Computed values

- TiNbMoC2 (space group R3m, No. 160): PBEsol lowest optical phonon at the zone centre (negative if imaginary) 152.2 cm⁻¹, resistivity from phonons at 300 K (in the basal plane) 20.54 μΩ cm, resistivity from phonons at 300 K (along c) 19.91 μΩ cm, electron-phonon coupling constant λ 0.339, electrons' mean free path at 300 K 7.774 nm
- MoVC2 (space group R-3m): PET-MAD-S 1.6 (machine-learned potential) lowest optical phonon at the zone centre (negative if imaginary) -33.98 cm⁻¹
- Li2ZrN2 (space group P-3m1), +2% uniaxial strain along [11-20], other dimensions held: PBE calculated band gap 1.78 eV
- fluorite-type ScH2 (space group Fm-3m): PBEsol elastic constant C44 82.48 GPa, Poisson's ratio (Hill average) 0.234, longitudinal speed of sound in a polycrystal 8.066 km/s, transverse speed of sound in a polycrystal 4.753 km/s, elastic Debye temperature 759.4 K
- LaYO3 (lanthanum yttrium oxide) (space group P3m1, No. 156), at 6 GPa: PBE calculated smallest direct gap 4.455 eV
- sphalerite-type cadmium selenide: PET-OMat-S (machine-learned potential) formation energy -0.63 eV per atom; vs lab value: CdSe (α, P63mc): formation enthalpy = -147.1 kJ/mol, or -0.7623 eV/atom (298.15 K, third-law evaluation, Knudsen effusion vapour pressure)
- rutile-type silica, -2% uniaxial strain along [110]: PBEsol energy relative to the unstrained cell 5.972 meV/atom, uniaxial stress, positive in tension -12.32 GPa
- chalcopyrite copper aluminum diselenide: PBEsol shear modulus (Hill average) 29.48 GPa, Young's modulus (Hill average) 77.98 GPa, elastic constant C11 97.89 GPa, elastic constant C12 59.68 GPa, elastic constant C13 61.61 GPa, elastic constant C33 98.45 GPa
- rock-salt SiC (space group Fm-3m): r2SCAN density of states within about 0.2 eV of the Fermi level 0.099 states/eV per atom, energy relative to the zinc blende structure 834.3 meV/atom
- fluorite cadmium fluoride (space group Fm-3m, No. 225): PBEsol (remark: without LO-TO splitting) highest zone-center phonon 303 cm⁻¹; vs lab value: highest zone-centre phonon = 315 cm⁻¹ (300 K, Raman scattering)
- NaBiSe2 (space group R-3m, No. 166), on the lattice of NaInSe2: rSCAN electron effective mass 0.20 electron masses
- YScCu2 (space group Fm-3m, No. 225): PBE formation energy -0.25 eV per atom
- RbCaAs (space group P4/nmm): HSE06 calculated band gap 2.13 eV
- LiHg (space group Pm-3m), on the lattice of LiAg: LAK density of states within about 0.2 eV of the Fermi level 0.291 states/eV per atom, mean Fermi velocity 12.43 10⁵ m/s
- ordered ZnS0.5Te0.5 (space group P-4m2, No. 115), +3.6% biaxial strain in the (001) plane: LDA hole mass (harmonic mean over directions) 0.222 m_e, energy relative to the unstrained cell 14.63 meV/atom, mean in-plane stress, positive in tension 2.761 GPa
- rock-salt BaTe (space group Fm-3m), +0.75% uniaxial strain along [110]: MACE-MPA-0 (machine-learned potential) volume 44.6 Å³ per atom; vs lab value: unstrained BaTe (Fm-3m): volume = 42.62 Å³/atom (diffraction)